| crystal | symmetry | system | theory | remark | computed electronic band gap [eV] | measured |
|---|---|---|---|---|---|---|
| Mg3Zn3Se2Te4 | P3m1 | - | HSE | - | 2.3 | - |
| FeNb2O6 | P42/mnm | - | HSE | - | 1.8 | FeNb2O6 (columbite, Pbcn): band gap = 2.08 eV (Fe2+ to Nb5+ charge transfer) |
| RuFe7 | Fm-3m, #225 | - | HSE | - | 0.0 | - |
| IrCuAg2Co2 | C2/m, #12 | - | HSEsol | - | 0.0 | - |
| AgCuMgI4 | Aem2, #39 | - | HSE | - | 3.3 | - |
| Sb8Se5STe6 | Cm, #8 | - | rev-vdW-DF2 | - | 0.2 | - |
| FeSi2 | Cmce | -1.5% biaxial strain in the (100) plane | GLLB-SC | - | 1.2 | unstrained FeSi2 (Cmce): band gap = 0.88 eV (thermal gap extrapolated to 0 K, intrinsic range, resistivity vs temperature) |
| CsCl-type RhFe | - | - | vdW-DF-cx | - | 0.0 | - |
| B4P2AsSb | P3m1, #156 | - | r²SCAN | - | 0.2 | - |
| Mn3Ni5 | Cmmm | +2% uniaxial strain along [010] | DFT-LDA | - | 0.0 | - |
| C14H4S12 | P-1 | -1.2% biaxial strain in the (010) plane | r2SCAN+D3(BJ) | - | 1.1 | - |
| GaIn3As2Sb2 | Pmm2, #25 | biaxially strained by +3% in the (001) plane | HSE | doubtful: the gap is so narrow that the bands may be crossed or inverted | 0.1 | - |
| Ga8As7Sb | I-42m, #121 | - | evGW0@r2SCAN | - | 1.4 | - |
| Fe3CuN | Pm-3m | - | r2SCAN+SOC | - | 0.0 | - |
| Ni2Cu2RhNb | Imm2, #44 | - | MVS | - | 0.0 | - |
| HfAg2Cs2S4 | C222, #21 | - | GW (G₀W₀@HSE06) | - | 3.5 | - |
| CdGeIn2O5 | P3m1, #156 | - | TASK | - | 0.9 | - |
| CoSr2B2O6 | C2/m, #12 | - | PBEsol+DMFT | - | 3.9 | band gap = 3.5 eV (powder, UV-vis diffuse reflectance) |
| TiZr3Se8 | Cmmm, #65 | [010] axis strained by +3%, remaining dimensions unchanged | HSE | - | 0.6 | - |
| PbPd7P2 | I4/mmm, #139 | biaxially strained by -1.2% in the (001) plane | r²SCAN | - | 0.0 | - |
| Al2Ru | Fm-3m, #225 | - | PBEsol+DMFT | - | 0.0 | Al2Ru (Fddd): band gap = 0.3 eV (polycrystal, 95% dense, Arrhenius fit of resistivity above 500 K) |
| ZrTi3Si3Ge | Pm | +5.4% shear strain between [100] and [010] | HSE | - | 0.0 | - |
| Ga3CoSc3Ge2 | P-62m, #189 | under uniaxial strain of +1.5% in the [1-100] direction | HSE12s | - | 0.0 | - |
| Sn2ZrS4Se2 | C2/m | - | rVV10 | - | 0.0 | - |
| CrMgRbCl6 | P312, #149 | FM spin arrangement | DFT-LDA | - | 1.6 | - |
| Ga2Al2SSe5 | Cm, #8 | - | HSE06+D3(BJ) | - | 1.4 | - |
| Zr3S3Se2Te | P3m1, #156 | - | HSE03 | - | 0.0 | - |
| Na2MnF6 | P-31m | spins alternating (10-10) planes | r2SCANh | - | 4.8 | - |
| As2Se3 | P-3m1, #164 | - | r²SCAN | - | 0.7 | As2Se3 (amorphous): optical gap = 1.76 eV (298 K, Tauc gap) |
| Ba2RuPbS6 | P4/mmm | at 4 GPa | PBEsol+DMFT | - | 0.0 | - |
| In4BN4As | R3m, #160 | - | HSE | - | 0.0 | - |
| YCu2AlGa | I4mm | at 5 GPa | r²SCAN | - | 0.0 | - |